DFT results

[hybrid DFT (HSE06)] AsMg2P3Sn2 (space group No. 5): theoretical band gap = 1.9 eV
[hybrid DFT (HSE06)] Bi4Te3S3 (space group R3m): theoretical band gap = 0.7 eV; vs measured: Bi2Te1.5S1.5 (alloy, R-3m): band gap = 0.2 eV (ARPES at 10-80 K)
[hybrid DFT (HSE06)] In2O7Ti2 (space group No. 12): theoretical band gap = 4.9 eV
[G0W0 with spin-orbit coupling] InS3Sc (space group No. 36): theoretical band gap = 3.3 eV
[DD-r2SCANH with spin-orbit coupling] BeGeP2 (space group No. 122): theoretical band gap = 1.6 eV
[r2SCANh] Sr6Cu3N5 (space group P42mc): theoretical band gap = 1.4 eV
[hybrid DFT (HSE06)] La3Mn2O14Sb3 (space group No. 166): theoretical band gap = 2.6 eV
[DFT (r2SCAN)] AlFe6Ga2 (space group No. 8): theoretical band gap = 0.0 eV
[GW (G₀W₀@r2SCAN)] Ga2SeTe (space group No. 187), start: r²SCAN: theoretical band gap = 1.2 eV; vs measured: GaTe0.5Se0.5 (alloy, monoclinic, C2/m): band gap = 1.8 eV (nanostructure, photoluminescence)
[r2SCAN+U] O4Ti2V (space group No. 43): theoretical band gap = 0.6 eV
[HSEsol] Al8In3LuSb12 (space group No. 1): theoretical band gap = 1.7 eV
[hybrid DFT (HSE06)] scheelite sodium rhenate(VII): theoretical band gap = 5.4 eV
[GW (G₀W₀@r2SCAN)] Ca2Hf3O8 (space group No. 12), start: r²SCAN: theoretical band gap = 6.6 eV
[DFT (r2SCAN)] Co3Mn5 (space group No. 65): theoretical band gap = 0.0 eV
[r2SCAN+U+rVV10] Fe3GaLi4O8 (space group No. 166): theoretical band gap = 2.0 eV
[hybrid DFT (HSE06)] Ag3Dy2RbTe5 (space group No. 63) (remark: 4f levels left out): theoretical band gap = 1.6 eV
[GW (G₀W₀@r2SCAN)] Bi2O5Zn (space group No. 61), start: r²SCAN: theoretical band gap = 1.6 eV
[hybrid DFT (HSE06)] AlITe (space group No. 58): theoretical band gap = 3.1 eV
[r2SCAN+rVV10] SbSc4Te3 (space group No. 139): theoretical band gap = 0.0 eV
[hybrid DFT (HSE06)] Mg4NaP3 (space group No. 166): theoretical band gap = 2.0 eV
[DFT (r2SCAN)] HoAlO3 (space group Pnma) (remark: 4f levels left out): theoretical band gap = 6.5 eV
[hybrid DFT (HSE06)] CoO6Y3 (space group No. 36): theoretical band gap = 3.3 eV
[r2SCAN+rVV10] AsCdPSi (space group No. 24): theoretical band gap = 1.4 eV
[hybrid DFT (HSE06)] O4Pb2Ti (space group No. 62): theoretical band gap = 3.5 eV